formula  space group  system  experimental value  functional  remark  result
epsilon-Ag3Sn  Pmmn  -  a = 4.78, b = 5.968, c = 5.184 Å (diffraction, on the paper's own axes), density = 9.93 g/cm³ (Cu3Ti type (oP8))  DFT (r2SCAN)  -  a-axis lattice constant 4.819 Å; unit-cell parameter b 6.045 Å; c-axis length 5.170 Å; ρ_calc 9.754 g/cm^3; mean nearest-neighbour (NN) spacing 2.952 Å; shortest Ag–neighbor distance in the first coordination shell 2.947 Å
Rb2MoWCl12  R-3m  +4.5% (0001) biaxial strain, out-of-plane dimension fixed  -  hybrid DFT (HSE06)  -  maximum local spin moment 0.875 μB
α-NbPd3  -  (110)-plane biaxial strain: -3%  unstrained NbPd3 (I4/mmm): volume = 14.90 Å³/atom (diffraction)  DFT (r2SCAN)  -  atomic volume 14.8 Å3/atom
CeAuGe  P63mc  -  ordered moment = 1.1 μB (for Ce, neutron powder diffraction)  DFT (r2SCAN)  -  spin polarization near the Fermi level 95.98 %; maximum local spin moment 0.763 μB
ThRhAs  P4/nmm  -  -  hybrid DFT (HSE06)  -  calculated electronic band gap 0.00 eV
MgB2GeO6  R-3  -  -  DFT (PBEsol)  -  calculated lowest direct band-gap energy E_dir 4.628 eV
MgBeSnPbP4  Aem2  -  -  DFT (r2SCAN)  -  ρ_calc 4.374 g/cm^3; mean nearest-neighbour (NN) spacing 2.323 Å; a-axis lattice constant 7.958 Å; unit-cell parameter b 7.979 Å; c-axis length 11.55 Å
Ba2GaNbO6  P4/mmm  -2.4% uniaxial strain along [100]  -  r2SCAN+D3(BJ)-ATM  doubtful  hole effective mass mh* harmonically averaged over directions 1.441 m_0
C2As2F12N2Te4  P21/c  under 1 GPa pressure  -  HISS  -  calculated lowest direct band-gap energy E_dir 2.110 eV
NpAlGa  P6/mmm  (0001)-plane biaxial strain: +2.4%  -  DFT (PBEsol)  -  strain perpendicular to the (0001) plane -1.657 %
AcRuCoO6  P-31m  -  -  DFT (r2SCAN)  -  ρ_calc 6.775 g/cm^3; mean nearest-neighbour (NN) spacing 1.959 Å; a-axis lattice constant 5.093 Å; c-axis length 10.54 Å
Au3Ni4In2  C2/m  (001)-plane biaxial strain: -2%  -  DFT (r2SCAN)  -  first-shell In bond distance (max.) 2.978 Å; strain perpendicular to the (001) plane 2.478 %
PdFeCl4  I-4  AFM ↑↑↓↓  -  rMS-RPBEl  -  maximum local spin moment 3.491 μB; energy difference E − E(ferromagnetic start) 4.111 meV per Fe atom
Sn3ZrO  Pm-3m  -  -  DFT (PBEsol)  -  bulk modulus B 95 GPa
phenacite-type germanium(IV) nitride  -  shear strain of +1.2% between the [1-100] and [11-20] directions  -  MACE-MPA-0+D3(BJ) (machine-learned potential)  -  strain-induced change in total energy 0.215 meV/atom; τ 0.485 GPa
MnGa2S2Se2  P1  -  -  hybrid DFT (HSE06)  -  E_f -0.88 eV/atom
RhAu8  I4/mmm  -  -  DFT (r2SCAN)  -  E_f 0.05 eV/atom
YIn2Hf3C5N  P1  -  -  optPBE-vdW  -  calculated electronic band gap 0.00 eV
BaBiN3  Pm-3m  -  -  hybrid DFT (HSE06)  -  E_f 1.20 eV/atom
MgZn3C4N8  R-3m  -  -  DSH  -  calculated electronic band gap 4.55 eV
HfVSn2S8  P3m1  +0.5% biaxial strain in the (0001) plane  -  r2SCAN+D3(BJ)  -  density of states N(E) averaged over approximately EF ± 0.4 eV 0.231 states/eV per atom; spin polarization near the Fermi level 86.75 %; maximum local spin moment 1.359 μB; strain-induced change in total energy 0.453 meV/atom; half-trace of the in-plane stress tensor (compression negative) 0.643 GPa
body-centered tetragonal niobium(IV) oxide  I41/a  (001)-plane biaxial strain: +0.5%  -  DFT (r2SCAN)  -  calculated lowest direct band-gap energy E_dir 0.795 eV
MgCd4Zn2Te7  Imm2  ε_[100] = +1%, uniaxial  -  hybrid DFT (HSE06)  -  calculated lowest direct band-gap energy E_dir 1.792 eV
LiGaSTe  P3m1  -  -  rev-vdW-DF2  -  density of states N(E) averaged over approximately EF ± 0.2 eV 0.323 states/eV per atom